DFT results

CuAlSnTe₄ (I4̄); GGA-PBEsol; volume per atom: 30 Å3/atom
Pt₂CuIn (Pmmm); r²SCAN; electron-phonon interaction constant lambda: 0.142; electron MFP at 300 K: 32.48 nm
Ba2SrHf2O7 (I4/mmm); HISS+SOC; computed min. direct gap: 5.954 eV
CdZnSe₂ (P4̄m2), +2% biaxial strain in (001), no Poisson relaxation; HSE; computed band gap: 1.7 eV [experiment: unstrained CdZnSe2 (alloy, F-43m): band gap = 2.1 eV (experimental value quoted from Adachi's 2009 compilation)]
Sr2ScAgO4 (P4/mmm); GGA-PBEsol; enthalpy of formation: -2.5 eV per atom
V₂Co₃Al (P4/mmm); PBEsol+SOC; DOS within ~0.2 eV of EF: 0.828 states/eV per atom; largest on-site spin moment: 1.276 μB; largest absolute orbital contribution to an atom's magnetic moment: 0.039 μB
AuLi₂Zn (F4̄3m); GGA-PBEsol; enthalpy of formation: -0.4 eV per atom
LaY₂HfO (P4/mmm); SevenNet-0 (machine-learned potential) (remark: doubtful: it relaxed to a cell whose proportions differ from the given one's by over 8%); lowest optical phonon frequency at Γ (imaginary shown as negative): -239.8 cm⁻¹
W₂TiMoTe₈ (P6̄m2), uniaxial [112̄0] strain of +1.5%, laterally clamped; rVV10; lowest optical phonon frequency at Γ (imaginary shown as negative): 12.85 cm⁻¹
CaPdF₆ (Fm3̄m), ε_biax = +1% in the (111) plane; r²SCAN; lowest optical phonon frequency at Γ (imaginary shown as negative): -49.37 cm⁻¹; average ε∞: 2.247; directionally averaged long-wavelength refractive index: 1.499; ne − no: -0.005
BaSr₃Ag₄Se₆ (Cm); N12; ΔE_mix vs. C2/m Ba₂Ag₂Se₃ and C2/m Sr₂Ag₂Se₃: -6.116 meV/atom
Ba2LaNdN2 (P4mm); HSE; DOS within ~0.4 eV of EF: 0.666 states/eV per atom; spin polarization around the Fermi energy: 38.50 %; largest on-site spin moment: 2.829 μB
Rb₂NaInF₆ (Fm3̄m); HSE06+BSE; binding energy Eb of the lowest-energy direct exciton: 2.356 eV; lowest dipole-allowed exciton energy: 5.774 eV; refractive index at 589 nm including excitonic effects: 1.497
RhAl3 (P4/nmm); HSE (remark: doubtful: it includes the strain energy of another functional's geometry); enthalpy of formation: -0.6 eV per atom
InB₅P₆ (R3); HSE; density: 3.640 g/cc; average nearest-neighbour interatomic distance: 2.013 Å; a: 5.808 Å; lattice parameter c: 16.61 Å; average distance from the B site to its 4 nearest neighbors: 2.011 Å
InGa₅As₃Sb₃ (P3m1), ε_biax = +1.6% in the (0001) plane; r²SCAN; volume per atom: 27 Å3/atom
Cs₂VI₃F (Immm), +3% [010] uniaxial strain; HISS; volume per atom: 38 Å3/atom
LiBa4AgC2O10 (I-42m); r²SCAN+D3(BJ); average ε∞: 3.645; directionally averaged long-wavelength refractive index: 1.909; ne − no: -0.099
Nb₂Os (P3̄m1); SCAN; DOS within ~0.2 eV of EF: 0.372 states/eV per atom
Sn₂Se₃ (R3̄m); optB88-vdW; DOS within ~0.2 eV of EF: 0.458 states/eV per atom; GH: 9.64 GPa; aggregate Young's modulus Y (VRH): 26.55 GPa; elastic stiffness coefficient c11: 71.27 GPa; elastic stiffness coefficient c12: 30.74 GPa; elastic stiffness coefficient c13: 25.06 GPa
MgS (P4₂/mnm), under 6 GPa pressure; r²SCAN; volume per atom: 16 Å3/atom [experiment: MgS (Fm-3m) at ambient pressure: volume = 17.61 Å³/atom (diffraction)]
SiC (Pnnm); r²SCAN; volume per atom: 11 Å3/atom [experiment: SiC (R3m): volume = 10.33 Å³/atom (diffraction)]
CaZnGa (P6₃/mmc), under 0.5 GPa pressure; PBEsol+D3(BJ); DOS within ~0.2 eV of EF: 0.346 states/eV per atom
Ba₁₀CaLa (I4/mmm); revTPSS (remark: doubtful: it includes the strain energy of another functional's geometry); enthalpy of formation: 0.1 eV per atom
Mg₅Au₃ (Cmmm); HISS; computed band gap: 0.0 eV
Hf₂ZrInC (P4/mmm); r²SCAN; volume per atom: 19 Å3/atom
MgGeN₂ (R3m); DFT-LDA (remark: doubtful: it includes the strain energy of another functional's geometry); enthalpy of formation: -0.8 eV per atom
GaGe₃C₃N (Pm); GGA-PBEsol; lowest optical phonon frequency at Γ (imaginary shown as negative): 144.5 cm⁻¹; average ε∞: 7.506; directionally averaged long-wavelength refractive index: 2.740
ZrV₂CN₂ (Imm2); HSE (remark: doubtful: it includes the strain energy of another functional's geometry); enthalpy of formation: -1.0 eV per atom
Sr4SSe3 (P4/mmm); SevenNet-l3i5 (machine-learned potential); lowest optical phonon frequency at Γ (imaginary shown as negative): 44.62 cm⁻¹
Ca₄AuCu (I422), +2% biaxial strain in (001), no Poisson relaxation; DFT-LDA; computed band gap: 0.0 eV
BaSrPt₂Ge₆ (Amm2), -1.5% [001] uniaxial strain; r²SCAN; lowest optical phonon frequency at Γ (imaginary shown as negative): 82.06 cm⁻¹